Y₆N₅F, (010) slab, thickness ≈ 10 Å, indexed as {110} in the underlying cubic cell by DFT-LDA -> density of states within about 0.2 eV of the Fermi level 0.285 states/eV per atom
(010) ordered Mg₀.₅Cd₀.₅Se surface (Cm, monoclinic), 4.3 Å thin film by HSE06 hybrid DFT -> calculated smallest direct gap 3.365 eV
Ba₂CaTeO₆ (Fm3̄m, cubic) by r2SCAN meta-GGA -> calculated band gap 4.17 eV
HfZrTi₂S₈ (C2/m, monoclinic), two-dimensional crystal, 1 monolayer by r2SCAN meta-GGA -> ionization potential 6.37 eV
(100) In₂STe₂ surface (Imm2, orthorhombic), 8.7 Å thin film by r2SCAN meta-GGA -> electron affinity 3.96 eV
orthorhombic perovskite YGaO₃, substitutional phosphorus on the oxygen site (4-fold site), substituted fraction x = 1/24 by vdW-DF-cx -> calculated gap between filled and empty levels 0.737 eV
BeO (beryllium monoxide) (P4₂/mnm, tetragonal), substitutional selenium on the beryllium site, substituted fraction x = 1/16 by HSE12 -> calculated widest gap near the Fermi level 3.700 eV, calculated gap between filled and empty levels 3.700 eV [observed: undoped BeO (wurtzite, P63mc): band gap = 10.6 eV]
(100) ordered HgSe₀.₆Te₀.₄ surface (Imm2, orthorhombic), 8.9 Å thin film by r²SCAN+D4 (remark: doubtful: the cells may differ in a second way, such as a distortion that only some of them made, so their differences needn't come from the stated change) -> calculated band gap 0.91 eV
delta-Pd2Al3 (P-3m1), Hf substituting for Al (6-fold site), 1 in 27 by r2SCAN meta-GGA -> substitution energy 1.02 eV
ScCr₂AlO₆ (R3, rhombohedral), neutral interstitial lithium atom, periodic cell with 40 atoms by LDA+U -> net spin moment of the cell 25 μB, largest spin moment on one atom 3.037 μB
(100) Rb₂PBr₅ surface (I4mm, tetragonal), 15.4 Å thin film by r2SCAN meta-GGA -> electron affinity 3.27 eV
Ti₂Ir₃Rh₃ (P6̄m2, hexagonal) by HISS -> density of states within about 0.4 eV of the Fermi level 0.536 states/eV per atom
AlGaS₃ (Cc, monoclinic) by DFT (PBEsol) -> volume 23.9 Å³/atom
ordered Ta₀.₆Nb₀.₄C (Immm, orthorhombic) by r2SCAN meta-GGA -> lattice constant a 3.158 Å, lattice constant b 4.475 Å, lattice constant c 15.80 Å, density 11.73 g/cm³, mean distance to the nearest neighbour 2.229 Å, shortest distance between two atoms 2.224 Å
(100) CaPd₄Bi₂ surface (P4₂/mnm, tetragonal), 4.0 Å thin film by WC (remark: doubtful: it includes the strain energy of another functional's geometry) -> surface energy 1.14 J/m2
Cu2GeSe3 (Cm), P substituting for Ge, 1 in 5 by DFT (PBEsol) -> density of states within about 0.4 eV of the Fermi level 0.253 states/eV per atom
Cu₄Li₃ (C2/m, monoclinic) by r²SCAN+D3(BJ) -> calculated band gap 0.00 eV
Ru2IrSi3 (P4/mmm), (110) surface, 8.3 Å film by DFT (PBEsol) -> work function 4.98 eV
SrMgH₄ (Cmc2₁, orthorhombic), substitutional scandium on the strontium site, substituted fraction x = 1/8 by HSE06 hybrid DFT (remark: doubtful: it includes the strain energy of another functional's geometry) -> substitution energy 1.38 eV
Hf2MnRh (Fm-3m), (110) surface, 6.7 Å film by EV93 -> calculated band gap 0.00 eV
Cs2MgSnTe4 (I-42m) by DFT (PBEsol) -> calculated smallest direct gap 1.347 eV
(001) CsTiTe₂ surface (C2/c, monoclinic), 11.8 Å thin film by DFT (PBEsol) -> electron affinity 3.85 eV
In₂Al₅Sb₇ (I4̄m2, tetragonal), neutral antimony-on-indium antisite defect, 28-atom supercell, referenced to the pure elements by HSE06 hybrid DFT (remark: doubtful: it includes the strain energy of another functional's geometry) -> formation energy 1.90 eV
YFeF6 (C2/m), sheet, 1 layer by PBEsol+DMFT -> largest lasting moment of a d shell in the paramagnet 4.805 μB, largest instantaneous moment of a d shell 4.824 μB
Mn₂FeGe (F4̄3m, cubic) by r2SCAN meta-GGA (remark: doubtful) -> shear modulus (Hill average) 30.56 GPa, Young's modulus (Hill average) 85.42 GPa, elastic constant C11 139.8 GPa, elastic constant C12 138.6 GPa, elastic constant C44 98.84 GPa, Poisson's ratio (Hill average) 0.398
Pd8Sn (I4/mmm), (110) surface, 5.9 Å film by DFT-LDA -> density of states within about 0.2 eV of the Fermi level 1.305 states/eV per atom
CrPd₉Ag₂ (P4/mmm, tetragonal), substitutional titanium on the chromium site, substituted fraction x = 1/4 by BEEF-vdW (remark: not the ground state; doubtful: it includes the strain energy of another functional's geometry) -> substitution energy -2.51 eV
CoFe, (110) slab, around 8 Å in thickness by DFT (PBEsol) -> density of states within about 0.2 eV of the Fermi level 0.700 states/eV per atom, spin polarisation near the Fermi level -56.50 %, largest spin moment on one atom 2.822 μB
Li₂LaBiSe₄ (P2/m, monoclinic) by AM05 -> calculated widest gap near the Fermi level 1.467 eV, calculated gap between filled and empty levels 1.467 eV
NaPrTiO4 (P4/nmm), (100) surface, 3.7 Å film by r2SCAN meta-GGA -> surface energy 0.75 J/m2
Ag₃VF₈ (C222, orthorhombic) by DFT-LDA -> density of states within about 0.4 eV of the Fermi level 0.511 states/eV per atom
MgCu₅O₈ (I4̄m2, tetragonal), substitutional silver on the copper site (4-fold site), substituted fraction x = 1/10 by DFT (PBEsol) (remark: not the ground state) -> substitution energy 1.35 eV